Simulation summary

crystal	symmetry	system	expt.	functional	remark	result
Al3As2Sb	P3m1	-	-	DFT (PBEsol)	-	calculated widest gap near the Fermi level 0.510 eV; calculated gap between filled and empty levels 0.510 eV
InGaAl2O6	Cm	-	-	DFT-LDA	-	calculated widest gap near the Fermi level 2.305 eV; calculated gap between filled and empty levels 2.305 eV
Cs3NbO8	I-42m	-	-	HSE06 hybrid DFT	-	calculated widest gap near the Fermi level 4.672 eV; calculated gap between filled and empty levels 4.672 eV
MgZnSSe	P3m1	-	-	DFT-LDA	-	calculated widest gap near the Fermi level 1.610 eV; calculated gap between filled and empty levels 1.610 eV
CuPt-ordered InAlP2	R3m	neutral In-on-Al antisite, 28-atom cell	In0.5Al0.5P (zincblende random alloy, F-43m): smallest direct gap 2.6 eV (film, low-temperature optical absorption)	HSE06@PBE	-	calculated widest gap near the Fermi level 2.090 eV; calculated gap between filled and empty levels 2.090 eV
SnGe3Si2N8	C2	neutral native tin interstitial (Sn_{i}), calculated in a cell of 28 atoms	-	PBE0@PBE	-	calculated widest gap near the Fermi level 1.733 eV; calculated gap between filled and empty levels 1.733 eV
rhombohedral aluminum carbide	R-3m	-	band gap 3.0 eV (approximate value)	rSCAN	-	calculated widest gap near the Fermi level 1.686 eV; calculated gap between filled and empty levels 1.686 eV
Hg2SeTe	R3m	-	-	vdW-DF-C09	-	calculated widest gap near the Fermi level 0.203 eV; calculated gap between filled and empty levels 0.000 eV
Li2NbBiO6	R3	molybdenum substituting for niobium (Mo_{Nb}), site fraction 1/4	-	DFT (PBE)	doubtful: the moment doesn't fit the electron count, so bands are partly filled on this k-mesh	calculated widest gap near the Fermi level 1.298 eV; calculated gap between filled and empty levels 0.000 eV
Li5Cl3Br2	R-3m	sulfur substituting for bromine (S_{Br}), site fraction 1/8	-	optB88-vdW	doubtful: the moment doesn't fit the electron count, so bands are partly filled on this k-mesh	calculated widest gap near the Fermi level 5.045 eV; calculated gap between filled and empty levels 0.000 eV
MnAl2O4 spinel	Fd-3m	Fe substituting for Mn, 1 in 8	-	HSEsol	doubtful	calculated widest gap near the Fermi level 3.363 eV
Ga3AlN4	P3m1	magnesium substituting for aluminum (Mg_{Al}), site fraction 1/4	Ga3AlN4 (alloy, P63mc): band gap 3.95 eV (film, 106 nm, 300 K, spectroscopic ellipsometry)	DFT (PBE)	-	calculated widest gap near the Fermi level 2.335 eV; calculated gap between filled and empty levels 0.000 eV